First-principles data

Formula & Symmetry & System & Functional & Remark & Result & expt. \\
\hline
Mn$_{2}$ZnAs$_{2}$ & P$\bar{3}$m1 & - & HSE06+D3 & D3 may have made this false; in its own antiferromagnetic order & net magnetic moment 0.00 μB per atom & - \\
Y$_{3}$Sc$_{2}$Al$_{3}$O$_{12}$ & Ia$\bar{3}$d & r2SCAN-optimized structure & LC-ωPBE & - & calculated band gap 11.74 eV & band gap = 6.0 eV (garnet, 298 K) \\
Ce$_{2}$O$_{3}$ & P$\bar{3}$m1 & - & SCAN & in its own antiferromagnetic order & net magnetic moment 0.00 μB per atom & - \\
bcc Mo & - & - & rVV10 & - & longitudinal speed of sound 6.47 km/s; transverse speed of sound 3.47 km/s; Debye temperature 456 K & longitudinal speed of sound = 6.44 km/s (polycrystal), transverse speed of sound = 3505 m/s (293 K), Debye temperature = 380 K (approximate value) \\
spinel CdCr$_{2}$S$_{4}$ & Fd$\bar{3}$m & - & PBEsol & - & lattice constant a 10.153 Å & a = 10.21 Å (spinel) \\
1T-ZrS2 & P-3m1 & - & PBEsol & - & electronic permittivity 9.95 & electronic permittivity = 9.23 (in the basal plane, infrared reflectivity) \\
K4Ge(P2S6)2 & C2/c & - & vdW-DF2 & - & volume 27.7 Å³ per atom & volume = 25.91 Å³/atom (293 K, diffraction) \\
AgIO3 & Pca21 & - & r2SCAN0 & - & calculated least direct gap 5.17 eV & band gap = 3.4 eV (approximate value) \\
TiOCl & Pmmn & - & BEEF-vdW & - & spin moment of Ti 0.67 μB & - \\
perovskite KNiF$_{3}$ & - & - & vdW-DF-cx & - & lattice constant a 3.998 Å & a = 4.013 Å (perovskite, cubic perovskite cell) \\
KSi$_{2}$P$_{3}$ & C2/c & - & RPBE & - & lattice constant a 10.312 Å; lattice constant b 10.312 Å; lattice constant c 21.776 Å; cell angle β 96.81 degrees & - \\
Na$_{2}$MnGe$_{2}$Se$_{6}$ & I4/mcm & - & AM05 & in its own antiferromagnetic order & net magnetic moment 0.00 μB per atom & - \\
ZnSc$_{2}$S$_{4}$ thiospinel & - & - & r2SCAN & - & volume 20.6 Å³ per atom & - \\
rock salt RbI & Fm$\bar{3}$m & cell and ions relaxed in r2SCAN+rVV10 & LC-ωPBE & - & calculated least direct gap 9.77 eV & band gap = 6.3 eV (NaCl structure) \\
PdCrO2 & R-3m & - & optB86b-vdW, Reuss's bound, as under hydrostatic pressure & - & bulk modulus 160 GPa & - \\
ErCl3 & C2/m & - & PBE0 & 4f levels left out & calculated least direct gap 7.46 eV & - \\